BaBiAuO2 (space group Cmcm) | r²SCAN | static dielectric constant 14
K2AgAs3Se6 (space group #14) | r2SCAN+rVV10 | static dielectric constant 10
ScTlPo2 (space group #166) | r2SCAN with spin-orbit coupling | signed inversion gap at the r2SCAN level (positive if normal, negative if inverted) -0.03 eV
MnCoGa2 (space group I4/mmm) | r²SCAN (remark: the magnetic order is undecided) | net magnetization 0.0 μB/atom [experiment: MnCoGa2 (Fm-3m): saturation moment per atom = 0.335 μB (5 K, magnetometry)]
RaB2S4 (space group I422) | r²SCAN | formation energy -1.1 eV per atom
Zr2Ti2Cu3 (space group #191) | GGA-PBEsol | logarithmic average phonon frequency ω_log 16.5 meV | London penetration depth λL in the clean limit 62 nm | coherence length ξ of the defect-free superconductor 29 nm | relative spread of the superconducting gap Δk across the Fermi surface 73 % | electron–phonon coupling constant times mean square phonon energy 282 meV²
ZrPtGe (space group #216) | r²SCAN | mass density 10.15 g cm⁻³ | E_hull (compound itself excluded from the hull) -222 meV atom⁻¹ | crystal binding energy relative to isolated atoms 6.21 eV per atom
wurtz-stannite copper zinc silicon sulfide | DD-r2SCANH with spin-orbit coupling | computed bandgap energy 2.9 eV [experiment: band gap = 3.04 eV (orthorhombic, wurtzite-derived)]
ScAgAu3 (space group #8) | r²SCAN | electrical resistivity due to phonon scattering at 300 K in the direction of highest conductivity, calculated with r²SCAN 10.76 μΩ-cm | ρ_max/ρ_min over crystal directions in r2SCAN 1.12 | r2SCAN electron-phonon resistivity at 77 K in the Ziman approximation 2.13 μΩ-cm | temperature coefficient of resistivity (TCR) due to electron-phonon scattering at 300 K, calculated with r2SCAN 0.352 % per K | Drude momentum relaxation time at T = 300 K calculated with r²SCAN 21.0 fs | unscreened plasma frequency ωp from the r²SCAN functional 4.55 eV
PbGe2Br6 (space group P-31m) | r2SCAN+rVV10 | average volume per atom 32 Å³ per atom
LuIr2Ge2 (space group #139) | r2SCAN, from the optical spectrum | ωp,intra 4.41 eV
NaZr3AsS4 (space group #156) | r2SCAN+rVV10 | mass density 4.41 g cm⁻³ | E_hull (compound itself excluded from the hull) 46 meV atom⁻¹ | crystal binding energy relative to isolated atoms 5.49 eV per atom | D(EF) 0.42 per eV per atom
BaSnGeH (space group #129) | r2SCAN+rVV10 | width of the hyperbolic energy window 0.58 eV | CIELAB chroma C*ab 7 | L* 71 | a* (redness/greenness) -4 | color coordinate b* -5 | minimum plasma frequency over polarization directions 1.43 eV
YAgPo2 (space group P3m1) | HSE06 | average volume per atom 35 Å³ per atom
K3Cu3P2 (space group R-3m) | r2SCAN+rVV10 | formation energy -0.4 eV per atom
(NO2)BrF4 (space group C2/m) | HSE06 | computed smallest direct gap 3.50 eV
rock-salt CrN (space group Fm-3m) | HSE06 | computed bandgap energy 1.5 eV
RbMo2SbO8 (space group #13) | r2SCAN+rVV10 | mean refractive index change per unit pressure 43.11 10⁻³ per GPa | maximum stress-optic coefficient 65.46 per TPa | maximum acousto-optical figure of merit n⁶p²/(ρv³) for longitudinal sound waves 188.2 10⁻¹⁵ s³/kg | largest Brillouin scattering figure of merit n⁷p²/ρv 2342.3 10⁻⁹ m² s/kg
Bi2SeCl (space group R-3m), temperature: 300 | scattering in proportion to the density of states in r2SCAN with spin-orbit coupling | Seebeck coefficient S at 300 K and zero doping for a scattering rate proportional to the density of states -58 μV K⁻¹
YOBr3 (space group P21) | an independent-particle absorption spectrum (r2SCAN+rVV10, shifted to HSE06's gap) | birefringence (λ = 589 nm) 0.889 | refractive index at 589 nm 2.31 | computed absorption onset relative to the band gap 0.29 eV
Ca2ScTaO6 (space group #14), temperature: 300, grain: 20 | Boltzmann equation in r2SCAN | average κL at 300 K (BTE, r2SCAN) 5.01 W m-1 K-1 | r2SCAN BTE phonon thermal conductivity κph in the direction of poorest heat conduction at 300 K 4.48 W m-1 K-1 | max/min LTC anisotropy at 300 K (DFT-r2SCAN + BTE) 1.21 | r2SCAN BTE mode-averaged phonon linewidth normalized by frequency at 300 K 2.2 % | fraction of the phonon thermal conductivity carried by interband tunneling at 300 K (r2SCAN BTE) 12 % | κL (r2SCAN, T = 300 K, grain size 20 nm) 2.5 W m-1 K-1
copper(I) iodide (space group #194) | vdW-DF3-opt2 | average volume per atom 28 Å³ per atom [experiment: CuI (F-43m): volume = 27.74 Å³/atom (diffraction)]
Tl2SrCl4 (space group Amm2) | r2SCAN+rVV10 | net magnetization 0.0 μB/atom
AlOBr (space group Pmmn) | an optimally tuned hybrid (PBE-based) | tuned short-range Hartree–Fock exchange fraction 47.1 % | Wannier spread Ω of the orbital used for tuning 1.66 Å²
TeSeO4 (space group P21) | HSE06+D3 | formation energy -0.8 eV per atom
K2MgBr2Cl2 (space group #139) | the Bethe-Salpeter equation (on r2SCAN's bands, from G0W0's gap) | computed optical gap (first bright exciton, based on the G₀W₀ band gap) 6.87 eV
Na3TcO2N2 (space group #5) | r2SCAN+rVV10 | mass density 3.00 g cm⁻³ | crystal binding energy relative to isolated atoms 4.25 eV per atom
BiAuS2 (space group #166) | r2SCAN+D4 | formation energy -0.2 eV per atom
Li5OBr3 (space group #71) | r²SCAN | average volume per atom 17 Å³ per atom
potassium tetrafluoroaluminate (space group #14) | r²SCAN | computed bandgap energy 8.2 eV
Li2YReO6 (space group #146) | r²SCAN | maximum electromechanical coupling coefficient k_t² 2.4 % | maximum longitudinal piezoelectric coefficient d33 6.1 pC/N | piezoelectric coefficient e33 along the direction of its maximum 1.02 C/m² | maximum e31,f 1.13 C/m² | maximum longitudinal piezoelectric voltage coefficient 25.3 mV m/N | highest thin-film figure of merit for energy harvesting (e31,f²/ε) 4.8 GPa
MgCdSnSe4 (space group #62) | r²SCAN | static dielectric constant 14